r²SCAN+rVV10 predicts that Al3Bi2Mg6SbTe6 (space group P31m) has a calculated band gap of 1.3 eV. r2SCAN gives the (10-17) surface of ilmenite FeTiO3 (space group R-3) a surface energy of 0.8 J/m2. r2SCAN predicts that TaW2B (space group I41/amd) has a density of 17.09 g/cm³, an energy above competing phases of 17 meV/atom, a cohesive energy of 7.96 eV/atom and a states at Fermi level of 0.21 per eV per atom. PBEsol gives AgHfMg2Rh2 (space group P4/mmm) a net magnetic moment of 0.0 μB/atom. HSE06, with r²SCAN's spin-orbit correction gives Al4As2S3 (space group Cmc21) (wavelength: 266, thickness: 1200, diameter: 40, bias: 3, gap: HSE06, bands: semilocal) a calculated band gap in the photodiode of 3.54 eV. phonons alone in r²SCAN, at 300 K gives Ta4ReC4 (space group I4/m) a mean free path of electrons at 300 K in r2SCAN of 3.6 nm. r2SCAN predicts that MgTi2O5 (space group C2/c) has a calculated band gap of 3.2 eV. As measured, MgTi2O5 (alloy, Cmcm) has a band gap of 3.4 eV. r2SCAN predicts that Cu4Sn2Sr(100) surface (space group I4/mcm) has a work function of 3.0 eV. r²SCAN with the gap of HSE06, with independent particles gives Li2Mg2S3 (space group Imm2) a highest principal long-wave refractive index of 1.96 and an energy of the single oscillator that stands for its dispersion of 8.2 eV. HSE06 gives CuO5Zn4 (space group I-4) (temperature: 300) (remark: without scattering by spins) a lattice thermal conductivity in its best direction at 300 K by the Boltzmann equation in HSE06 of 6.25 W/(m K), a mean lattice thermal conductivity with one isotope of each element at 300 K by the Boltzmann equation in HSE06 of 6.26 W/(m K), a lattice thermal conductivity along a at 300 K by the Boltzmann equation in HSE06 of 6.25 W/(m K), a lattice thermal conductivity along b at 300 K by the Boltzmann equation in HSE06 of 6.25 W/(m K) and a lattice thermal conductivity along c at 300 K by the Boltzmann equation in HSE06 of 6.00 W/(m K). Boltzmann equation in r²SCAN+rVV10 predicts that Br6I8Pt7 (space group Cmce) (temperature: 300) has a mean width of the phonons, as a share of their frequency, at 300 K by the Boltzmann equation in r2SCAN of 2.34 % and a share of the lattice thermal conductivity that is tunnelling between modes at 300 K by the Boltzmann equation in r2SCAN of 10.39 %. r2SCAN gives GeIn2N4Zn (space group I-42m) a formation energy of -0.2 eV/atom.